| crystal | space group | system | method | remark | result | lab value |
|---|---|---|---|---|---|---|
| hexagonal WAl₅ | P6₃22 | - | DFT-PBE | - | bulk modulus 127 GPa | - |
| rhombohedral Si₂CGe | R3m | uniaxial [0001] strain of -1.5% | DFT (LDA) | - | volume 14.5 Å³ per atom | - |
| monoclinic ordered ZrMoSi₁.₅Ge₀.₅ | Pm | lattice parameters set to Zr₂Ta₂Si₃Ge values | DFT-PBE | - | mean distance to the nearest neighbour 2.591 Å; mean distance from the Mo site to its 11 nearest neighbours 2.847 Å | - |
| orthorhombic Ge₂N₂O | Imm2 | uniaxial [010] strain of -1.5% | DFT-PBE | - | volume 14.1 Å³ per atom | unstrained Ge2N2O (Cmc21): volume 13.68 Å³/atom (diffraction) |
| Mg2CdZn2O5 | Imm2 | - | DFT (r2SCAN) | doubtful | hole mass (harmonic mean over directions) 0.969 m_e | - |
| osbornite (TiN) | - | - | DFT-PBE | - | elastic constant C44 162.1 GPa | C44 163 GPa (cubic) |
| hexagonal BN | - | biaxial ε∥ = +3%, (0001) plane | GW (G₀W₀@PBE) | - | calculated smallest direct gap 4.790 eV | BN (hexagonal (h-BN), P63/mmc): smallest direct gap 6.45 eV (film, doped, 300 K, photocurrent excitation spectroscopy) |
| tetragonal MnFePt₃Ni₃ | P4̄m2 | +3% (001) biaxial strain, out-of-plane dimension fixed | MACE-MPA-0 (machine-learned potential) | - | energy relative to the unstrained cell 31.70 meV/atom; mean in-plane stress, positive in tension 11.72 GPa | - |
| monoclinic GeSi₂O₆ | C2 | +3% (001) biaxial strain, out-of-plane dimension fixed | DFT (r2SCAN) | - | mean electron mass 0.53 electron masses | - |
| hexagonal NbMoAl₆ | P6̄m2 | - | DFT (r2SCAN) | doubtful: it includes the strain energy of another functional's geometry | energy of formation -0.21 eV per atom | - |
| trigonal InGa₃N₃As | P3m1 | uniaxial [0001] strain of +2.4% | DFT-PBEsol | - | mean transverse strain -0.659 % | - |
| monoclinic GaSb₄As₅ | Cm | - | DFT (r2SCAN) | - | energy of formation -0.05 eV per atom | - |
| orthorhombic Zr₂VCo₃Si₃ | Amm2 | - | DFT-PBE | - | calculated band gap 0.00 eV | - |
| Sr3HfTi2O9 | P4/mmm | - | DFT-PBEsol | - | hole mass (harmonic mean over directions) 1.402 m_e | - |
| hexagonal SiO₂ | P6₂22 | - | non-SCC DFTB (tight binding) | - | energy relative to the C2221 structure -2.91 meV/atom | - |
| hexagonal Sc₂ZnSnO₆ | P6̄m2 | - | DFT-PBE | - | calculated band gap 0.47 eV | - |